| Formula | Symmetry | System | Functional | Remark | Result | experimental value |
|---|---|---|---|---|---|---|
| AlInN2 | P-4m2 | - | SevenNet-l3i5 (machine-learned potential) | - | shear modulus (Hill average) 76.05 GPa; Young's modulus (Hill average) 196.3 GPa; energy of mixing from InN and AlN in the F-43m structure 57.25 meV/atom; Poisson's ratio (Hill average) 0.290; longitudinal speed of sound in a polycrystal 6.918 km/s; transverse speed of sound in a polycrystal 3.759 km/s | - |
| MgCdZn2O4 | Amm2 | (010)-oriented surface, 7.9 Å film | DFT (r2SCAN) | - | work function 5.6 eV | - |
| LaSiGeTaO8 | I-4m2 | - | DFT-PBE | doubtful: it includes the strain energy of another functional's geometry | energy of formation -2.5 eV per atom | - |
| Mg2CdZn2S5 | R3m | (11-20)-oriented surface, 3.9 Å film | DFT-PBE | - | ionization potential 6.1 eV | - |
| CoFe | - | (110) slab, about 12 Å thick, with Al for the outermost Fe | DFT (LDA) | - | net moment 1.5 μB per atom | - |
| TiAl | P-6m2 | (11-20)-oriented surface, 8.5 Å film | MEAM (force field) | - | surface energy 1.8 J/m² | - |
| Sc3In2N5 | C2/m | (100) surface, 18.6 Å film | DFT (LDA) | - | computed band gap 0.4 eV | - |
| ordered Hf0.5Ti0.5N | P4/mmm | (110)-oriented surface, 8.8 Å film | DFT-PBE | doubtful: the k-mesh, or the interpolation on it, may be too coarse | density of states within about 0.2 eV of the Fermi level 0.509 states/eV per atom | - |
| AlB2-type HfB2 | - | neutral interstitial O atom (O_i), 24-atom cell, B-rich | DFT (r2SCAN) | doubtful | defect formation energy 2.1 eV | - |
| LiCoF4 | P21/c | - | r²SCAN+rVV10 | not the ground state; doubtful: it includes the strain energy of another functional's geometry | energy of formation -2.5 eV per atom | - |
| CoNi3B2 | Fmm2 | Cu-on-Ni substitution (Cu_Ni) (next to 4 B, 3 Co and 8 Ni), 8.33% Cu | DFT-PBEsol | - | lattice constant a 4.202 Å; lattice constant b 6.952 Å; lattice constant c 6.969 Å; mean distance from the doped site to its 15 nearest neighbours 2.454 Å; change in volume per atom 0.462 % | - |
| C3Si | R3m | (11-20) surface, 8.5 Å film | DFT-PBE | - | surface energy 2.0 J/m² | - |
| SnSiO4 | Pmn21 | - | HSE06@PBE | - | computed band gap 4.0 eV | - |
| zinc-blende GaAs | F-43m | (110) surface, 6.1 Å film | DFT-PBEsol | - | ionization potential 5.0 eV | ionisation energy 5.5 eV (zinc blende, single crystal, (110) face, cleaved in UHV) |
| Mo5As4 | I4/m | (110)-oriented surface, 20.5 Å film | DFT-PBE | - | density of states within about 0.2 eV of the Fermi level 0.554 states/eV per atom | - |
| AlBN2 | Pmc21 | (010)-oriented surface, 5.0 Å film | PW91 | - | ionization potential 5.2 eV | - |
| ordered MnS0.5Se0.5 | P3m1 | (11-20)-oriented surface, 8.0 Å film | vdW-DF2 | not the ground state; doubtful | work function 5.0 eV | - |
| In3P2As | I-4m2 | (100) surface, 4.3 Å film | HSE06@PBE | - | computed band gap 2.3 eV | - |
| sellaite (MgF2) | - | (100)-oriented surface, 4.7 Å film | HSE06@PBE | - | ionization potential 11.3 eV | - |
| AlGa3N2As2 | Fmm2 | - | DFT-PBEsol | - | volume 16 Å³ per atom | - |
| 3R-WS2 | R3m | - | PBE+D3(BJ) | - | hole mass (harmonic mean over directions) 0.619 m_e | WS2 (single layer, P63/mmc): hole mass 0.4 m_e (monolayer, film, 110 K, ARPES) |
| PtPdSi2 | Pmc21 | (110)-oriented surface, 9.2 Å film | DFT-PBE | - | work function 4.8 eV | - |
| Ge2PBr | - | freestanding sheet | DFT (r2SCAN) | - | ionization potential 5.7 eV | - |
| Si2Sb3AsO14 | P3 | - | DFT (r2SCAN) | doubtful: the cell and its end members may not have kept one structure | energy of mixing from SiSb2O7 and SiAs2O7 in the P63/m structure 9.843 meV/atom | - |
| TaNb3N4 | P-6m2 | neutral Ta-on-Nb antisite (site 2 of 2), 32-atom cell, from the pure elements | DFT-PBEsol | - | defect formation energy 0.2 eV | - |
| ZrPtS2Te2 | Pm | - | r²SCAN+rVV10 | - | density of states within about 0.4 eV of the Fermi level 0.191 states/eV per atom | - |
| InScN2 | Cm | O substituting for N (site 2 of 6), 1 in 18 | r²SCAN+D3(BJ)-ATM | doubtful: it includes the strain energy of another functional's geometry | substitution energy -2.0 eV | - |
| PbSiGe2 | Pmm2 | - | DFT-PBEsol | - | lattice constant a 4.150 Å; lattice constant b 4.187 Å; lattice constant c 5.990 Å; density 6.071 g/cm³; mean distance to the nearest neighbour 2.517 Å; mean distance from Pb to its 4 nearest neighbours 2.655 Å | - |
| ordered Hf0.5Zr0.5O2 | P21/m | (001)-oriented surface, 21.4 Å film | HSE06@PBE | doubtful: the cells may differ in a second way, such as a distortion that only some of them made, so their differences needn't come from the stated change | electron affinity 1.4 eV | - |
| zincblende AlP | F-43m | - | rSCAN | - | computed band gap 1.9 eV | band gap 2.42 eV (zincblende, 300 K, indirect) |
| ordered W0.5Mo0.5S2 | Cm | - | PET-OMat-S+D3(BJ) (machine-learned potential) | - | energy of formation -1.0 eV per atom | - |
| Ga2NP | Pmn21 | (100) surface, 7.0 Å film | PBE+D4 | - | ionization potential 5.6 eV | - |